Crystal & Symmetry & System & Functional & Remark & Result & measured \\
\hline
TiVO$_{3}$ & R-3 & Co on the Ti site (Co$_\text{Ti}$), 1 out of 8 & vdW-DF-cx & doubtful: the moment doesn't fit the electron count, so bands are partly filled on this k-mesh & total magnetization of the cell 2.215 μ_B; maximum local spin moment 1.957 μ_B & - \\
Rh$_{4}$CoAl$_{5}$ & P4/mmm & (110) surface, d$_{slab}$ = 8.3 Å & HSE06 & - & computed E$_{gap}$ 0.0 eV & - \\
Hf$_{2}$TaSi$_{2}$ & P4/mbm & - & PET-OMat-S (machine-learned potential) & - & heat of formation -0.8 eV/atom & - \\
Cu2Al2SSe3 & C2 & Sb substituting for Se (site 2 of 2), 1 in 18 & r2SCAN+D3(BJ) & - & total magnetization of the cell 1 μ_B; maximum local spin moment 0.176 μ_B & - \\
Ta$_{2}$WB$_{2}$ & P4/mbm & (100) surface, d$_{slab}$ = 12.1 Å & HSE06 & - & density of states within about 0.2 eV of the Fermi energy 0.320 states/eV per atom & - \\
NbWRuCo$_{5}$ & Pmm2 & neutral W antisite on the Nb site (WNb), supercell of 32 atoms & GGA-PBEsol & - & density of states within about 0.4 eV of the Fermi energy 0.928 states/eV per atom & - \\
Cs$_{2}$Ni$_{3}$S$_{4}$ & Fmmm & (110) surface, d$_{slab}$ = 5.0 Å & r²SCAN & doubtful: the cells may differ in a second way, such as a distortion that only some of them made, so their differences needn't come from the stated change & ionization potential (IP) 2.9 eV & - \\
calcium stannate & Cmcm & (110) surface, d$_{slab}$ = 12.0 Å & HSEsol & - & ionization potential (IP) 6.7 eV & CaSnO3 (Pnma): ionisation energy 8.305 eV (film, 12 nm, in situ UPS) \\
LaAg$_{2}$Sn & P6$_{3}$/mmc & (11-20) surface, d$_{slab}$ = 11.9 Å & GGA-PBEsol & - & E$_{surf}$ 1.0 J m-2 & - \\
LaCo$_{4}$B & P6/mmm & - & SOGGA & - & density of states within about 0.4 eV of the Fermi energy 1.167 states/eV per atom; near-E$_{F}$ spin polarization -57.54 %; maximum local spin moment 1.646 μ_B & - \\
Y$_{3}$Ir$_{2}$Ga$_{9}$ & C2/m & Si on the Ga site (SiGa) (8-fold site), 1 out of 18 & r²SCAN & - & lattice parameter a 13.11 Å; cell parameter along the b axis 9.322 Å; lattice parameter c 4.238 Å; mean dopant-site bond length (CN = 8) 2.591 Å; relative change in volume per atom -0.661 % & - \\
V$_{2}$Ir$_{3}$Al & P4/mmm & Ga on the Al site (Ga$_\text{Al}$), 1 out of 4 & MACE-MPA-0 (machine-learned potential) & - & substitution energy E$_{sub}$ 0.9 eV & - \\
Ca$_{2}$Cu$_{2}$Sn & C2/c & (010) surface, d$_{slab}$ = 11.2 Å & HSE06 & - & electron work function 3.2 eV & - \\
PbGe$_{5}$Se$_{6}$ & P-62m & - & HSE12s & - & density of states within about 0.4 eV of the Fermi energy 0.094 states/eV per atom & - \\
Lu$_{4}$B$_{3}$C$_{4}$ & P2/m & neutral Lu vacancy (VLu) (5-fold site), supercell of 44 atoms & GGA-PBEsol & - & density of states within about 0.4 eV of the Fermi energy 0.240 states/eV per atom & - \\
PtAg & Pmmn & (010) surface, 11.8 Å film & HSE06 & doubtful: it includes the strain energy of another functional's geometry & E$_{surf}$ 1.0 J m-2 & - \\